First-principles data

Task: estimate the r2SCAN result for Co7Ni (space group Pmm2) (-1.5% biaxial strain in the (001) plane).
Answer: distance from nickel to the furthest atom in its first coordination sphere 2.490 Å and εzz (z normal to the (001) plane) 1.401 %

Q: What does PBEsol give for rhombohedral Ga3AlAs2Sb2 (space group #160)?
A: The calculated E_gap is 0.0 eV.

Task: estimate the PBE result for CaZn2Ga2 (space group P4/nmm).
Answer: cell volume per atom 20 Å^3/atom

Q: What does LDA give for fluorite TiO2 (space group Fm-3m)?
A: The cell volume per atom is 9 Å^3/atom.
In experiments on TiO2 (P42/mnm), the volume is 10.41 Å³/atom (diffraction).

Task: estimate the PBEsol result for tetragonal PbBi (space group #123) (-1% isotropic strain within the (110) plane).
Answer: cell volume per atom 30 Å^3/atom

Q: What does PET-OMat-S (machine-learned potential) give for CaF2-type nickel disilicide (+3.6% strain along [001], no Poisson relaxation) (remark: without LO-TO splitting)?
A: The highest optical phonon frequency at Γ is 282 cm-1.

Q: What does MACE-MPA-0 (machine-learned potential) give for tetragonal IrAl2 (space group #123) (uniaxial strain ε = +0.5% along [110]) (remark: without LO-TO splitting)?
A: The highest optical phonon frequency at Γ is 361 cm-1.

Task: estimate the PBEsol result for a sheet of BiSbTe3 (+1% biaxial strain in its plane).
Answer: valence band maximum below the vacuum level 5.2 eV

Task: estimate the PBE result for trigonal HgSiNP (space group #156).
Answer: Hill-averaged shear modulus GH 42.67 GPa, aggregate Young's modulus Y (VRH) 110.0 GPa, c11 139.5 GPa, c12 51.24 GPa, c13 48.97 GPa and c33 222.4 GPa

Task: estimate the SevenNet-0 (machine-learned potential) result for rutile vanadium dioxide (+0.8% isotropic strain within the (001) plane).
Answer: E_strained − E_unstrained 1.476 meV atom⁻¹ and average in-plane stress (tensile positive) 0.577 GPa

Q: What does r2SCAN give for Pt2Mo-type VNi2 (space group Immm) (-2% uniaxial strain along [100])?
A: The distance from nickel to the furthest atom in its first coordination sphere is 2.534 Å and the average Poisson strain is 0.634 %.

Task: estimate the PBEsol result for orthorhombic AgAu2 (space group #71) (-4.5% isotropic strain within the (001) plane).
Answer: length of lattice vector a 2.725 Å, lattice constant b 3.913 Å, c-axis lattice parameter 9.294 Å, mass density 16.82 g/cm³, mean nearest-neighbour (NN) spacing 2.725 Å and shortest Au–neighbor distance in the first coordination shell 2.725 Å